MnRhNiPb [F$\bar{4}$3m, No. 216] by PET-OMat-S (machine-learned potential) (remark: without LO-TO splitting) => top optical phonon 177 cm-1
titanium(IV) oxide (TiO$_{2}$) [P4$_{2}$/nmc, No. 137], at the lattice parameters of ZrO$_{2}$ by rigid-ion Morse (force field) (remark: without LO-TO splitting) => top optical phonon 835 cm-1; vs lab value: unstrained TiO2 (rutile, P42/mnm): highest zone-centre phonon 826 cm⁻¹ (Raman)
rubidium tribromoplumbate (RbPbBr$_{3}$) [Pm$\bar{3}$m, No. 221], at the lattice parameters of RbCdBr$_{3}$ by PBE+D3(BJ) (remark: without LO-TO splitting) => top optical phonon 198 cm-1
lithium selenoindate (LiInSe$_{2}$) [P3m1, No. 156] by PET-MAD-S 1.6 (machine-learned potential) (remark: without LO-TO splitting) => top optical phonon 388 cm-1